Computed values

wurtzite-stannite SnHgAg2S4; HSE; calculated E_g 1.0 eV; vs expt.: band gap 1.32 eV (wurtzite-stannite)
vacancy-ordered double perovskite ZrRb2I6 (Fm-3m); HSE; calculated E_g 2.5 eV
RuTiP (P-62m); r²SCAN; calculated E_g 0.0 eV; vs expt.: band gap 0 eV (a metal, no gap)
scandium oxyfluoride (Pca2_1); DD-r2SCANH; calculated E_g 7.8 eV
TiRb4O4 (P-1), start: r²SCAN; GW (G₀W₀@r2SCAN); calculated E_g 5.0 eV
LaBaNaCl6 (P3); HSE; calculated E_g 6.1 eV
TlBiO8N2 (P2/c); HSE; calculated E_g 2.8 eV
Ni6Sn2GeSi (Pmm2); GGA-PBEsol; calculated E_g 0.0 eV
WPb2O5 (C2/m); r²SCAN; calculated E_g 3.4 eV; vs expt.: band gap 3.9 eV (powder, UV/Vis reflectance absorption edge)
AlTaO4 (Cmmm); HSE; calculated E_g 3.5 eV
TiBaLi2S4 (I-42m); HSE; calculated E_g 3.1 eV
B35 SnCo; r²SCAN; calculated E_g 0.0 eV; vs expt.: band gap 0 eV (metallic, no gap)
cadmium metaarsenate (P-31m); HSE; calculated E_g 4.2 eV
InYSe2 (R-3m); HSE; calculated E_g 1.2 eV
CsCl-type rubidium hydride; HSE; calculated E_g 3.3 eV; vs expt.: RbH (Fm-3m): band gap 4.91 eV (powder, optical transmission)
cadmium uranate (Cmmm); HSE; calculated E_g 3.9 eV
praseodymium gallate (R-3c); r²SCAN (remark: 4f levels left out); calculated E_g 4.5 eV
2H-LiNbS2 (P63/mmc); HSE; calculated E_g 1.2 eV
TlSbF8 (P2_1); r2SCAN+rVV10; calculated E_g 2.7 eV
calcium ferrite-type CaAl2O4 (Pnma); DD-r2SCANH; calculated E_g 8.4 eV
Sm2Bi4O9 (Ibam), no spin; r²SCAN (remark: 4f levels left out); calculated E_g 2.0 eV
strontium fluoroiodide (R-3m); DD-r2SCANH with spin-orbit coupling; calculated E_g 5.2 eV
Zn3S2F2 (I-4m2); HSE; calculated E_g 3.8 eV
monoclinic Li3InCl6 (C2/m); HSE; calculated E_g 4.9 eV